formula  symmetry  system  method  remark  result  measured
VNb  Pm-3m  -  GGA-PBE  -  density of states within about 0.2 eV of the Fermi level 1.863 states/eV per atom; mean Fermi velocity 4.020 10⁵ m/s  -
ZnLa intermetallic  No. 221  constrained to the MgLa lattice  GGA-PBEsol  -  mean distance to the nearest neighbour 3.385 Å; mean distance from the Zn site to its 8 nearest neighbours 3.385 Å  -
LuAuSn intermetallic  No. 186  -  r²SCAN  -  resistivity times mean free path, ρλ (along c) 162.0 10⁻¹⁶ Ω m²  -
AlCNb$_{2}$ MAX phase  No. 194  -  r²SCAN  -  resistivity from phonons at 300 K (in the basal plane) 11.85 μΩ cm; resistivity from phonons at 300 K (along c) 60.19 μΩ cm; electron-phonon coupling constant λ 0.346; electrons' mean free path at 300 K 8.996 nm  resistivity = 39 μΩ cm (295 K), resistivity = 29 μΩ cm (300 K)
hexagonal molybdenum monophosphide  -  -  GGA-PBEsol  -  density of states within about 0.2 eV of the Fermi level 0.384 states/eV per atom; mean Fermi velocity 6.292 10⁵ m/s; Drude plasma energy (mean over directions) 5.549 eV; Drude plasma energy (in the basal plane) 5.259 eV; Drude plasma energy (along c) 6.089 eV; resistivity times mean free path, ρλ (mean over directions) 11.04 10⁻¹⁶ Ω m²  -
CMoNNb  No. 156  -  r²SCAN  -  volume 10.7 Å³/atom  -
Ta3Mo  P4/mmm  -  AM05  -  volume 17.0 Å³/atom  -
rock salt sodium fluoride  No. 225  -  HSE06@PBE  -  computed band gap 8.51 eV  band gap = 11.5 eV (approximate)
rock salt burnt lime  -  +1.5% strain applied along the [001] axis  HSE06@PBE  -  computed smallest direct gap 6.003 eV  unstrained CaO (NaCl structure, Fm-3m): smallest direct gap = 6.88 eV (2 K, at X)
HfVNb$_{2}$N$_{4}$ (hafnium vanadium niobium nitride)  No. 187  -  r²SCAN  -  volume 10.4 Å³/atom  -
LuAsO4  I41/amd  -  GGA-PBEsol  -  volume 12.7 Å³/atom  volume = 12.53 Å³/atom (diffraction)
caesium chloride  No. 194  -  HSE  -  computed band gap 5.65 eV  CsCl (Pm-3m): band gap = 8.3 eV
calcium difluoride  No. 225  at a pressure of 8 GPa  GGA-PBEsol  -  hole mass (harmonic mean over directions) 1.788 m_e  -
cuprite (red copper oxide)  -  under biaxial strain of -1.5% in the (001) plane, other dimensions fixed  GGA-PBEsol  -  computed band gap 0.61 eV  unstrained Cu2O (Pn-3m): band gap = 2.17 eV (300 K, direct)
Ti2NbCN2  I4/mmm  on the lattice of Ti2HfCN2  r²SCAN  -  resistivity times mean free path, ρλ (along c) 16.70 10⁻¹⁶ Ω m²  -
C$_{2}$SiZr  No. 160  under uniaxial strain of +2.25% in the [0001] direction, other dimensions fixed  GGA-PBEsol  -  mean electron mass 0.49 m_e  -
RbICl2  R-3m  -  PET-OMat-S (machine-learned potential)  -  energy of formation -1.26 eV/atom  RbICl2 (Pnma): formation enthalpy = -491.3 kJ/mol (powder, reaction calorimetry with aqueous silver nitrate)
VCr$_{3}$ intermetallic  No. 225  -  GGA-PBEsol  -  transverse speed of sound in a polycrystal 3.800 km/s; elastic Debye temperature 561.2 K  -
fluorite-type cobalt disilicide  -  +0.75% strain applied along the [001] axis  GGA-PBEsol  -  phonon-limited resistivity at 300 K 9.2 μΩ cm  unstrained CoSi2 (Fm-3m): resistivity = 24 μΩ cm
WAlN$_{2}$ (tungsten aluminum nitride)  No. 156  -  PET-OMat-S (machine-learned potential)  without LO-TO splitting  top optical phonon 759 cm-1  -
Mg2Si  Fm-3m  -0.5% biaxial strain in the (110) plane  GGA-PBEsol  -  energy relative to the unstrained cell 0.454 meV/atom; mean in-plane stress, positive in tension -0.683 GPa  -
HfNbC$_{2}$ (hafnium niobium carbide)  No. 164  -  GGA-PBEsol  -  bulk modulus 256 GPa  -
CuPt-type AgPt  -  -  SevenNet-l3i5 (machine-learned potential)  -  volume 16.6 Å³/atom  -
InAl$_{3}$As$_{4}$ (indium aluminum arsenide)  No. 160  -  GFN1-xTB (tight binding)  -  volume 22.7 Å³/atom  -